First-principles data

According to DFT (r2SCAN), VWO4 (C2/m) has a V/N of 10.6 Å3/atom.

According to r2SCAN+rVV10, BaY2S4 (C2/m) has a V/N of 25.9 Å3/atom.

At the DFT (PBE) level, SrFeH8 (P21/m) shows a V/N of 8.3 Å3/atom.

At the DFT (PBE) level, B19 MoIr (Pmma) shows a V/N of 15.0 Å3/atom. Experimentally, it has a volume of 14.64 Å³/atom (diffraction).

According to DFT (r2SCAN), SrSb (P-6m2) has a V/N of 37.6 Å3/atom.

According to hybrid DFT (HSE06), HgHfF6 (P-31c) has a V/N of 18.3 Å3/atom.

According to r2SCAN+U, Ba3CoO5 (I4/mcm) has a V/N of 17.2 Å3/atom.

At the DFT (PBE) level, HoAl4 (Imma) shows a V/N of 18.9 Å3/atom.